Computed values

1. CuFe4Hf [F-43m]: HSE06 stiffness matrix element C44 79.79 GPa, largest local spin magnetic moment μ_spin 2.953 μ_B, Poisson's ratio (Voigt–Reuss–Hill average) 0.268, polycrystalline longitudinal elastic wave velocity v_l 4.885 km s⁻¹, polycrystalline transverse sound velocity 2.749 km s⁻¹, θ_D^el 376.0 K
2. Pb3SiSe [Imma], at the lattice parameters of Ba3SiSe: HSE06 theoretical band gap 0.00 eV
3. Zn4Pt3 [R-3m]: OFR2 volume per atom 15.2 Å³/atom
4. MnP-type palladium monosilicide [Pnma]: PET-OMat-S (machine-learned potential) bulk modulus B 143 GPa
5. Al2InAg3Se6 [I-4], at 2 GPa: B3PW91 theoretical minimum direct energy gap 2.096 eV
6. Ni3P [I-4], +1.2% uniaxial strain along [001]: MACE-MPA-0 (machine-learned potential) volume per atom 11.0 Å³/atom [experimental value: unstrained Ni3P (I-4): volume 10.98 Å³/atom (diffraction)]
7. NbVReMoB4 [Amm2], +1% biaxial strain in the (100) plane: rMS-RPBEl mean density of states in a window of roughly ±0.4 eV centred on E_F 0.436 states/eV per atom
8. BiLuC3N6 [R3]: r²SCAN (remark: doubtful) directional harmonic mean hole mass ⟨1/m_h*⟩⁻¹ 1.947 m_0
9. Pt3Fe [P4/mmm]: PET-OMat-S (machine-learned potential) volume per atom 14.9 Å³/atom [experimental value: Pt3Fe (Pm-3m): volume 14.42 Å³/atom (diffraction)]
10. CsCl-type rhodium aluminide, under biaxial strain of -1% in the (110) plane: TASK mean density of states in a window of roughly ±0.2 eV centred on E_F 0.252 states/eV per atom, mean magnitude of the group velocity on the Fermi surface 6.286 10⁵ m/s
11. SrCdTi2N4 [P4mm]: r²SCAN electron effective mass 0.39 m_0
12. Cr5Mo3 [P4/mmm]: BEEF-vdW formation energy per atom 0.09 eV per atom
13. Ga3Al2N4P [R3m]: r²SCAN a 3.261 Å, unit-cell edge length c 40.75 Å, crystal density 4.649 g/cm3, average nearest-neighbour interatomic distance 1.958 Å, minimum first-shell coordination distance d_min of Ga 1.941 Å, distance from Ga to its farthest first-shell neighbor 1.988 Å
14. ZrSi2 [Cmcm]: HSE06 mean density of states in a window of roughly ±0.2 eV centred on E_F 0.211 states/eV per atom
15. BeCaO2 [I-42d], +0.5% biaxial strain in the (001) plane: PET-OMat-S (machine-learned potential) volume per atom 10.5 Å³/atom
16. rock-salt cadmium(II) telluride [Fm-3m], under biaxial strain of -1.5% in the (110) plane: AM05 volume per atom 26.9 Å³/atom [experimental value: unstrained CdTe (F-43m): volume 34.01 Å³/atom (diffraction)]
17. PdMg2O3 [Immm], at the lattice parameters of Mg2NiO3: r²SCAN average nearest-neighbour interatomic distance 2.021 Å, average of the 6 shortest interatomic distances from the Pd site 2.170 Å
18. dicobalt carbide [Pnnm], -2.25% axial strain in the [100] direction: LDA (remark: doubtful: the average over energy may be far from the value at the Fermi level itself, and can even change the other way) mean density of states in a window of roughly ±0.2 eV centred on E_F 0.889 states/eV per atom
19. C30H12O4 [P-1], at 2 GPa: PET-MAD-S 1.6+D3(BJ) (machine-learned potential) volume per atom 8.6 Å³/atom [experimental value: C30H12O4 (P-1) at ambient pressure: volume 9.64 Å³/atom (100 K, diffraction)]
20. LiAg2PS4 [I-42m]: PET-OMat-S (machine-learned potential) stiffness matrix element C44 21.44 GPa, Poisson's ratio (Voigt–Reuss–Hill average) 0.350, polycrystalline longitudinal elastic wave velocity v_l 4.125 km s⁻¹, polycrystalline transverse sound velocity 1.982 km s⁻¹, θ_D^el 238.1 K
21. Sn2SrBaH12 [R-3m]: SevenNet-0 (machine-learned potential) volume per atom 12.8 Å³/atom
22. Cu7Fe [Fm-3m]: r2SCAN+rVV10 (remark: not the ground state) formation energy per atom 0.12 eV per atom
23. Zr3GeAs [Cmcm]: PBEsol θ_D^el 286.9 K
24. Al2Cr3MoC2 [P3m1], under biaxial strain of -0.5% in the (10-10) plane: HSEsol volume per atom 11.0 Å³/atom